First-principles data

CaLa5 (space group P4/mmm) was studied in r²SCAN+SOC, where its density of states within about 0.4 eV of the Fermi level equals 1.468 states/eV per atom.

Within GGA-PBEsol, the point defect Zr(Nb) in TiNbWO8 (space group Amm2, #38) (site fraction 1/4) (remark: doubtful: two programs disagree under PBEsol) is found to have a density of states within about 0.4 eV of the Fermi level of 0.486 states/eV per atom, a net spin moment of the cell of 4.454 μB and a largest spin moment on one atom of 0.513 μB.

SrLa2S2F4 (space group I4/mmm, #139) was studied in HSE, where its lattice constant a equals 4.054 Å and its lattice constant c equals 19.79 Å.

Within GGA-PBEsol, the (010) face of Hf5ZrRu6 (space group Cmmm, #65) (t_film = 20.5 Å) is found to have a surface energy of 2.54 J/m².

In substituting for Cd (site 1 of 5) in Cd5HgS3Se3 (space group Cm) (1 in 15) was studied in HSE, where its calculated widest gap near the Fermi level equals 1.285 eV and its calculated gap between filled and empty levels equals 0.000 eV.

Within HSEsol, the (110) face of HfIrCoIn (space group F-43m, #216) (t_film = 6.7 Å) is found to have a density of states within about 0.2 eV of the Fermi level of 0.347 states/eV per atom, a spin polarisation near the Fermi level of -6.99 % and a largest spin moment on one atom of 1.700 μB.

ErSF (space group P4/nmm, #129) was studied in GGA-PBEsol (remark: not the ground state), where its lattice constant a equals 3.721 Å, its lattice constant c equals 6.749 Å, its density equals 7.760 g/cm³, its mean distance to the nearest neighbour equals 2.530 Å and its shortest distance between two atoms equals 2.403 Å. In experiments on it, a = 3.74, c = 6.78 Å (α (PbFCl type), X-ray powder diffraction) and the density is 7.63 g/cm³ (tetragonal PbFCl type, X-ray density).

Within HSE, the (11-20) surface of TiAuAl (space group P63/mmc) (4.4 Å film) is found to have a work function of 4.68 eV.

Within HSE, Pt2NiAg (space group R-3m, #166) (remark: doubtful: it includes the strain energy of another functional's geometry) is found to have an energy of formation of -0.24 eV per atom.

Within rev-vdW-DF2, β-gallium monosulfide (space group P63/mmc, #194) is found to have a hole mass (harmonic mean over directions) of 0.378 m_e.

Cs2AgAuBr5Cl (space group Fmm2, #42) was studied in DFT-LDA (remark: doubtful: it includes the strain energy of another functional's geometry), where its energy of mixing from Cs2AgAuCl6 and Cs2AgAuBr6 in the I4/mmm structure equals 3.74 meV/atom.

Within r²SCAN, the point defect Sb(S) (next to 6 Mg) in MgPbSSe (space group P-6m2, #187) (site fraction 1/8) is found to have a lattice constant a of 4.017 Å, a lattice constant c of 13.85 Å, a mean distance from the doped site to its 6 nearest neighbours of 2.900 Å and a change in volume per atom of 2.688 %.

The point defect Si(In) (site 2 of 4) in In4GaAlSb6 (space group C2, #5) (site fraction 1/12) was studied in TM (remark: doubtful: it includes the strain energy of another functional's geometry), where its substitution energy equals 0.74 eV.

Within rev-vdW-DF2, ZrNi4In (space group F-43m) is found to have a density of states within about 0.4 eV of the Fermi level of 0.837 states/eV per atom.

Within GGA-PBEsol, the (0001) face of hcp cobalt metal (space group P63/mmc, #194) (t_film = 6.0 Å) is found to have a work function of 5.15 eV. In experiments on it, the work function is 5.1 eV (hcp, (0001) face, 300 K, photoemission).

Within HSE, the neutral point defect P(Ga) (site 3 of 4) in Ga4Al4N7P (space group Cm, #8) (32 atoms/cell) is found to have a calculated widest gap near the Fermi level of 0.759 eV and a calculated gap between filled and empty levels of 0.759 eV.

Within GAM, Lu substituting for Ba in NiAs-type BaO (space group P63/mmc) (6.25% Lu) (remark: doubtful) is found to have a net spin moment of the cell of 0.937 μB.

The neutral point defect V(O) (4-fold site) in YWO4 (space group Cmmm, #65) (relative to the pure elements, supercell of 24 atoms) was studied in vdW-DF-C09 (remark: doubtful: it includes the strain energy of another functional's geometry), where its defect formation energy equals 4.55 eV.

Ba3TaNbCrO9 (space group P3m1, #156) was studied in r²SCAN, where its density of states within about 0.4 eV of the Fermi level equals 0.139 states/eV per atom, its spin polarisation near the Fermi level equals -87.22 % and its largest spin moment on one atom equals 2.372 μB.

Within r²SCAN, ordered BaSi0.5Ge0.5Te3 (space group P1, #1) (remark: doubtful) is found to have a hole mass (harmonic mean over directions) of 0.422 m_e.

Ba8S7O (space group P-3m1) was studied in HSE, where its density equals 4.507 g/cm³, its mean distance to the nearest neighbour equals 3.054 Å, its lattice constant a equals 8.653 Å, its lattice constant c equals 7.609 Å, its mean distance from O to its 6 nearest neighbours equals 2.991 Å and its mean distance from S to its 6 nearest neighbours equals 3.163 Å.

Within SG4, the (101) face of Ca5Zn4Ga (space group P4/mmm, #123) (t_film = 14.2 Å) (remark: doubtful: it includes the strain energy of another functional's geometry) is found to have a surface energy of 0.92 J/m².

The (110) surface of Al2CO (space group I-42d) (6.2 Å film) was studied in HSE, where its calculated band gap equals 2.23 eV.

ordered Mg0.5Zn0.25Cd0.25Te0.25Se0.75 (space group Cm, #8) was studied in r²SCAN, where its hole mass (harmonic mean over directions) equals 0.496 m_e.

The point defect Ga(Al) (next to 1 Ag, 6 Al and 5 Cu) in Ag3Cu2Al5 (space group Cm, #8) (site fraction 1/15) was studied in r²SCAN, where its lattice constant a equals 9.905 Å, its lattice constant b equals 2.875 Å, its lattice constant c equals 10.75 Å, its mean distance from the doped site to its 12 nearest neighbours equals 2.761 Å and its change in volume per atom equals 0.082 %.

The (110) face of Sc2PdCu2 (space group I4/mmm, #139) (t_film = 11.6 Å) was studied in r²SCAN, where its work function equals 3.79 eV.

Y2RuCo (space group Fm-3m) was studied in PBEsol+SOC, where its density of states within about 0.2 eV of the Fermi level equals 0.579 states/eV per atom.

Within HISS+SOC, the (100) surface of In5AsSb4 (space group I-4) (5.1 Å film) is found to have a calculated band gap of 0.56 eV.

DyCuAl (space group P-62m, #189) was studied in r²SCAN, where its net moment equals 1.71 μB per atom. As measured, it has a saturation moment per atom of 2.89 μB (Fe2P type, printed per rare-earth atom).

Within GGA-PBEsol, TiVSn (space group I4/mmm, #139) is found to have a bulk modulus of 131 GPa.

The (100) face of BaNi2Si (space group Pmmn, #59) (t_film = 10.0 Å) was studied in TM, where its work function equals 2.66 eV.

Within GGA-PBEsol, Co3Al4 (space group R-3m, #166) is found to have a calculated band gap of 0.00 eV.